- In₂GaPSb₂ [#156]: WC computed electronic band gap 0.00 eV
- Rb₂Cu₂TeSe [#38]: HISS computed electronic band gap 2.80 eV
- Ag₂InGaSe₄ (silver indium gallium selenide) [#82]: PBE0 computed electronic band gap 1.81 eV [experimental value: AgGa0.5In0.5Se2 (alloy, I-42d): band gap 1.4 eV (optical transmission edge)]
- ScCo2Si2 [I4/mmm]: HISS computed electronic band gap 0.00 eV
- CuAl2-type Zr₂Fe: PBEsol+DMFT computed electronic band gap 0.00 eV [experimental value: band gap 0 eV (C16, a metal, no gap)]
- BaSr₂Cd₂O₅ (barium strontium cadmium oxide) [#12]: HISS+SOC computed electronic band gap 4.06 eV
- RbKAu2SeS [Amm2]: r2SCAN+SOC computed electronic band gap 2.13 eV
- TaMoGe₂Si₂ [#12]: LDA (VWN) computed electronic band gap 0.00 eV
- intermetallic TiCrNiAl [#216]: HSE06 computed electronic band gap 0.19 eV
- AcCuSeO₆ [#149]: r2SCANh computed electronic band gap 2.10 eV
- MgGa₂Se₄ (magnesium gallium selenide) [#111]: HSE06 computed electronic band gap 2.22 eV [experimental value: MgGa2Se4 (defect chalcopyrite-like, tetragonal, I-4): band gap 2.96 eV (powder, 300 K, UV-Vis-NIR diffuse reflectance)]
- CdPbF₆ (cadmium lead fluoride) [#148]: HSE06 computed electronic band gap 4.30 eV